Computed values

| formula | symmetry | case | experiment | method | remark | result |
|---|---|---|---|---|---|---|
| Ba2IrPtO6 | Fm-3m | - | - | CHGNet 0.3.0 (machine-learned potential) | - | lowest zone-center optical phonon frequency (negative if imaginary) -193.5 1/cm |
| FeGaMo | I4mm, tetragonal | - | - | hybrid DFT (HSE06) | doubtful | formation energy per atom 0.42 eV atom⁻¹ |
| Ba4BiI5 | Immm | +2.25% shear strain between [010] and [001] | - | WC | - | calculated band-gap energy 1.63 eV |
| AlB2-type B$_{2}$Cr | - | under biaxial strain of +2% in the (0001) plane | B2Cr (P6/mmm): ordered moment = 0.5 μB (for Cr, in a cycloidal order, by neutron scattering, on a very thin sample) | hybrid DFT (HSE06) | - | average DOS within approximately ±0.2 eV of the Fermi level 0.178 states/eV per atom; spin polarisation in the vicinity of the Fermi level 5.51 %; maximum local spin moment 2.517 μB |
| Ga$_{5}$Mn$_{2}$ | P4/mbm, tetragonal | under biaxial strain of -4.5% in the (001) plane | unstrained Ga5Mn2 (P4/mbm): volume = 15.19 Å³/atom (293 K, diffraction) | DFT-PBEsol | - | mean atomic volume 13.2 Å³ per atom |
| Ni$_{3}$Pt$_{2}$ | I4/mmm, tetragonal | - | - | DFT-PBEsol | - | B$_{0}$ 247 GPa |
| CoGa$_{2}$Hf | Cmcm, orthorhombic | +2% biaxial strain parallel to (100), zero out-of-plane strain | - | r2SCAN+SOC | - | calculated band-gap energy 0.00 eV |
| SeSn$_{2}$Te | - | ultrathin sheet | - | DFT-PBEsol | - | electron affinity (EA) 3.53 eV |